{"compound": "RbRhF₆", "space_group": "R3̄m, #166", "method": "r²SCAN", "remark": "doubtful: two programs disagree under PBEsol", "ΔHf [eV/atom]": -2.07}
{"compound": "BSi₂Sb", "space_group": "I4̄2d, #122", "method": "r²SCAN", "average DOS within approximately ±0.2 eV of the Fermi level [states/eV per atom]": 0.042}
{"compound": "IBr₃", "space_group": "P1̄, #2", "system": "under 3 GPa pressure", "method": "r2SCAN+D3(BJ)", "softest optical mode frequency at q = 0 (negative if unstable) [cm⁻¹]": 49.78}
{"compound": "RbCu₂VS₄", "space_group": "Ama2, #40", "system": "under +4.5% shear between [100] and [010]", "method": "GLLB-SC", "theoretical VBM–CBM gap [eV]": 1.97, "measured": "unstrained RbCu2VS4 (Ama2): band gap = 1.45 eV (optical measurement)"}